Calculated properties

AlBa2BiO6 (Fm-3m) / r2SCAN+rVV10 / calculated band gap E_g: 0.35 eV
half-Heusler yttrium palladium bismuthide / HSE06 / calculated band gap E_g: 0.31 eV; vs lab value: band gap 0.1 eV (4.6 K, scanning tunnelling spectroscopy)
NbSe4Tl3 (I-43m) / HSE06 / calculated band gap E_g: 2.61 eV
Br3ClK2Sr (Pmc2_1) / r2SCAN / calculated band gap E_g: 5.01 eV
Ga2HgS3Se (P1) / HSE06+D3 / calculated band gap E_g: 2.51 eV
lanthanum mononitride (LaN) (R3m) / BEEF-vdW / calculated band gap E_g: 0.93 eV
LuNdO2Se (Pnnm) / HSE06 (remark: 4f levels left out) / calculated band gap E_g: 2.94 eV
tricalcium diantimonide (Ca3Sb2) (Pnma) / HSE06 / calculated band gap E_g: 1.23 eV
chalcopyrite magnesium silicon diphosphide / HSE06 / calculated band gap E_g: 1.97 eV; vs lab value: band gap 2.34 eV (chalcopyrite, UV-vis-NIR transmittance)
BaI4Li2 (Pnma) / HSE06 / calculated band gap E_g: 3.92 eV
NaPo2Y (P-3m1) / HSE06 / calculated band gap E_g: 1.56 eV
Na2B3N3S (P321) / r2SCAN+rVV10 / calculated band gap E_g: 2.56 eV
lithium platinate (Li2PtO3) (C2/m) / GW (G₀W₀@r2SCAN) / calculated band gap E_g: 4.00 eV; vs lab value: band gap 2.3 eV (UV-visible reflectance)
copper aluminum telluride (CuAlTe2) (Pmc2_1) / HSE06 / calculated band gap E_g: 1.71 eV; vs lab value: CuAlTe2 (I-42d): band gap 2.06 eV (approximate)
UTaO5F (P21/m) / HSE06 / calculated band gap E_g: 3.57 eV
BeGeO4Rb2 (I-4) / GW (G₀W₀@r2SCAN) / calculated band gap E_g: 7.12 eV
lanthanum oxyselenide (La2O2Se) (P-3m1) / HSE06 / calculated band gap E_g: 3.38 eV
Pt8In2Po (P4/mmm) / r2SCAN / calculated band gap E_g: 0.00 eV
InLi3O3 (R-3) / HSE06 / calculated band gap E_g: 4.78 eV
scheelite-type samarium orthovanadate / HSE06 (remark: 4f levels left out) / calculated band gap E_g: 4.50 eV
CaCoN (P4_2/mmc) / r2SCAN+rVV10 / calculated band gap E_g: 0.15 eV
calcium monouranate (CaUO4) (R-3m) / r2SCAN+rVV10 / calculated band gap E_g: 2.54 eV
Cr2O9U (P-1) / HSE06 / calculated band gap E_g: 3.48 eV
K2HgO2 (I4/mmm) / HSE06 / calculated band gap E_g: 3.37 eV
InLi3O4Rb2 (Ibam) / HSE06 / calculated band gap E_g: 4.14 eV
NaAgSc2O4 (P63/mmc) / r2SCAN / calculated band gap E_g: 3.20 eV
Al8As9Zn (Imm2) / r2SCAN / calculated band gap E_g: 0.00 eV
Na7O2Cl3 (I4/mmm) / HSE06 / calculated band gap E_g: 2.68 eV
yttrium oxide bromide (YOBr) (P4/nmm) / DD-r2SCANH with spin-orbit coupling / calculated band gap E_g: 6.70 eV
Hf8N9 (R-3m) / r2SCAN / calculated band gap E_g: 0.00 eV
InNaO6Si2 pyroxene / an optimally tuned hybrid with spin-orbit coupling / calculated band gap E_g: 7.32 eV
O6ReTa (Fm-3m) / HSE06 / calculated band gap E_g: 1.60 eV